In the lab, bulk CaPtAs (I41md) shows a band gap of 0 eV (a metal, no gap). DFT (r2SCAN) predicts that the (110) surface of CaPtAs (space group Pmc21) (7.8 Å film) has a theoretical band gap of 0.25 eV.
DFT-PBEsol predicts that a Cs2TlAs(010) slab (space group P21/m) (9.9 Å thick film) has a surface energy σ of 0.23 J/m^2.
BEEF-vdW gives the (110) surface of PtPdTe4 (space group C2/m) (11.9 Å film) a work function φ of 4.95 eV.
TM predicts that TiMoSi (space group Pnma) has a DOS near EF (about ±0.4 eV) of 0.509 states/eV per atom.